First-principles data

Calculations on Tl3SbTe4 (I-43m, No. 217) with r2SCAN+rVV10 yield a calculated electronic band gap of 0.00 eV. With r2SCAN+rVV10, we obtain for chalcopyrite zinc germanium arsenide a calculated electronic band gap of 0.67 eV. Measurements on it find a band gap of 1.15 eV. Calculations on Sb2SeS2 (Cm, No. 8) with HSE yield a calculated electronic band gap of 1.50 eV. In the lab, Sb2SeS2 (alloy, Pnma) shows a band gap of 1.42 eV (film, optical transmission). Calculations on Cu3PSeS3 (Pmn21, No. 31) with DD-r2SCANH with spin-orbit coupling yield a calculated electronic band gap of 2.06 eV. As measured, it has a band gap of 2.06 eV (photoelectrochemical analysis). Calculations on RbBiF6 (P63/mmc) with HSE yield a calculated electronic band gap of 5.63 eV. With r2SCANh, we obtain for CaBeS2 (calcium beryllium sulfide) (I-42d, No. 122) a calculated electronic band gap of 3.80 eV. Calculations on AgFeCl3 (Cc) with HSE yield a calculated electronic band gap of 3.49 eV. With r2SCAN+rVV10, we obtain for AgGaSe2 (P-4m2) a calculated electronic band gap of 0.36 eV. In the lab, AgGaSe2 (chalcopyrite, I-42d) shows a band gap of 1.8 eV (298 K). Calculations on CsScS2O8 (P-3m1, No. 164) with r²SCAN yield a calculated electronic band gap of 4.78 eV. With HSEsol, we obtain for Li2AuAs (C2/c) a calculated electronic band gap of 0.59 eV. Calculations on HfOSe (P213, No. 198) with HSE yield a calculated electronic band gap of 3.38 eV. Calculations on intermetallic CaMg2Bi2 (P-3m1, No. 164) with HSE yield a calculated electronic band gap of 1.06 eV. Calculations on CuCo2O4 (copper cobaltite) (Fd-3m, No. 227) with GGA-PBE yield a calculated electronic band gap of 0.00 eV. In the lab, it shows an optical gap of 1.38 eV (spinel, powder, direct transition, 32 nm crystallites, diffuse reflectance). Calculations on Ca3YGeSi5 (Amm2) with r²SCAN yield a calculated electronic band gap of 0.00 eV. Calculations on TlFeMo2O8 (P-3m1) with r2SCAN+U yield a calculated electronic band gap of 2.83 eV. With HSE, we obtain for LiFeSe2 (lithium iron selenide) (Pc, No. 7) a calculated electronic band gap of 1.56 eV.